HSE06 hybrid DFT gives BaLaZr2O5 (P4/mmm) (on the lattice of BaLaTi2O5) an electronic DOS in a window of about ±0.2 eV centered on the Fermi energy of 0.105 states/eV per atom. r2SCAN meta-GGA gives Be3Zn5S5Se3 (P3m1) a reciprocal of the direction-averaged inverse hole effective mass of 0.437 m₀. r2SCAN meta-GGA predicts that ordered La2Se2.5S0.5 (P-1) has a speed of sound (shear waves, polycrystal) of 1.975 km/s and a θ_D from elastic constants of 202.6 K. DFT (PBEsol) predicts that VMoP2 (Pmm2) (superlattice with a 1 + 1 repeat) has a computed band-gap energy of 0.00 eV. r²SCAN-L predicts that Al2Si2O7 (C2/m) has a heat of formation of -2.94 eV atom⁻¹. Experiment gives Al2Si2O7 (metakaolinite) a formation enthalpy of -3341 kJ/mol (298 K). HSE06 hybrid DFT gives Y2NS (P63/mmc) (with the lattice vectors of Sc2NS) an electronic DOS in a window of about ±0.2 eV centered on the Fermi energy of 0.256 states/eV per atom. SevenNet-0 (machine-learned potential) gives BaAu2GaGe (I-4m2) ((110)-plane biaxial strain: -2.25%, cell clamped out of plane) an energy difference ΔE with respect to the unstrained lattice of 11.03 meV/atom and a ⟨σ_∥⟩ (tension positive) of -3.470 GPa. DFT-LDA gives Cd3SeTe2 (P-3m1) a cell volume per atom of 25.0 A^3/atom. mBJ gives MnGa2S3O (P1) a highest spin moment of any atom of 4.366 Bohr magnetons. HSE06 hybrid DFT gives BaSrCa2P2O (I4mm) (+1% [001] uniaxial strain) (remark: doubtful: two programs disagree under PBEsol) a maximum first-shell P–neighbour separation r_max of 3.418 angstrom. WC gives NaAg2InCl6 (R3) (-4.5% biaxial strain in the (0001) plane) a cell volume per atom of 23.1 A^3/atom. DFT (PBEsol) predicts that RuNiAl2 (Fm-3m) has an electronic DOS in a window of about ±0.2 eV centered on the Fermi energy of 0.403 states/eV per atom, a mean Fermi speed of 4.492 10⁵ m/s, a Voigt–Reuss–Hill shear modulus of 92.58 GPa, an E_Hill of 239.9 GPa, a single-crystal elastic constant C11 of 275.8 GPa and a single-crystal elastic constant C12 of 155.9 GPa. HSE06 hybrid DFT predicts that LiCuAl2SeTe3 (P1) has a ρ of 4.510 g/cm³, an average nearest-neighbor distance ⟨d_NN⟩ of 2.519 angstrom, a lattice parameter along the a axis of 6.039 angstrom, a b lattice parameter of 6.099 angstrom, a length of lattice vector c of 7.217 angstrom and a mean bond length at the Cu site for 4-fold coordination of 2.593 angstrom. DFT (PBEsol) gives ZrGaCd2 (I4/mmm) a lowest q = 0 optical phonon frequency ν_opt (minus sign if imaginary) of 83.91 cm^-1. LAK gives MoNbAl6 (Cmmm) a cell volume per atom of 15.5 A^3/atom. r2SCAN meta-GGA predicts that L12 ZrRh3 ((111) plane strained biaxially by +2.4%) has an electronic DOS in a window of about ±0.2 eV centered on the Fermi energy of 0.857 states/eV per atom, a mean Fermi speed of 4.475 10⁵ m/s, an energy difference ΔE with respect to the unstrained lattice of 24.35 meV/atom and a ⟨σ_∥⟩ (tension positive) of 10.06 GPa. r2SCAN meta-GGA predicts that Mn4Pd3Ni (P4/mmm) has a lattice parameter along the a axis of 2.953 angstrom, a length of lattice vector c of 13.18 angstrom, a ρ of 8.634 g/cm³ and an average nearest-neighbor distance ⟨d_NN⟩ of 2.643 angstrom. r2SCAN meta-GGA gives Zr4Ta (P-1) a cell volume per atom of 22.1 A^3/atom. r2SCAN meta-GGA gives MgCuP (P63mc) a computed E_g^dir of 0.930 eV. r2SCAN meta-GGA gives TiV2MoO6 (R3) ((11-20)-plane biaxial strain: +2.4%, cell clamped out of plane) (remark: doubtful) a highest spin moment of any atom of 1.809 Bohr magnetons and a ⟨σ_∥⟩ (tension positive) of 10.63 GPa. HSE06 hybrid DFT gives Na2AcYS4 (P2/m) (at 4.5 GPa) a lowest q = 0 optical phonon frequency ν_opt (minus sign if imaginary) of 61.27 cm^-1. GLLB-SC predicts that ordered Mg0.25Hg0.75S (P3m1) has an electron band mass of 0.09 m₀. HSE06 hybrid DFT predicts that LaYTl2Te3S (Pm) has a computed E_g^dir of 1.849 eV. B3PW91 gives ordered Cd0.2Hg0.8Se0.6Te0.4 (Imm2) a computed band-gap energy of 0.31 eV. DFT (PBEsol) predicts that Tl2VF6 (Fm-3m) (uniaxial [111] strain of +1.6%, laterally clamped) has an average nearest-neighbor distance ⟨d_NN⟩ of 2.107 angstrom, a shortest Tl–X distance (X in the first shell) of 3.017 angstrom and a maximum first-shell Tl–neighbour separation r_max of 3.051 angstrom. PET-MAD-S 1.6 (machine-learned potential) gives antiperovskite Li3OI a cell volume per atom of 14.1 A^3/atom. DFT-LDA gives BaAl2O4 (P6322) ([1-100]–[0001] shear strain: +5.4%) a computed E_g^dir of 4.108 eV. In experiments on BaAl2O4 (P63), the optical gap is 6.5 eV (roughly, at 10 K, by ultraviolet excitation spectroscopy, on a powder). r2SCAN meta-GGA gives Al6P2As3Sb (P3m1) an electron band mass of 0.39 m₀. HSEsol gives LaEuPo2 (P4/mmm) a bulk elastic modulus of 46 GPa. PBE0@PBE gives β-NaS ((0001)-plane biaxial strain: +3%, cell clamped out of plane) a computed band-gap energy of 3.15 eV. DFT (PBEsol) predicts that OsGa3 (P42/mnm) (-2.4% biaxial strain in the (001) plane) (remark: without LO-TO splitting) has a highest-frequency Γ mode without LO–TO splitting of 345 cm^-1. r2SCAN meta-GGA predicts that TiVAl2 (I4/mmm) has a bulk resistivity at room temperature of 19.0 uOhm cm.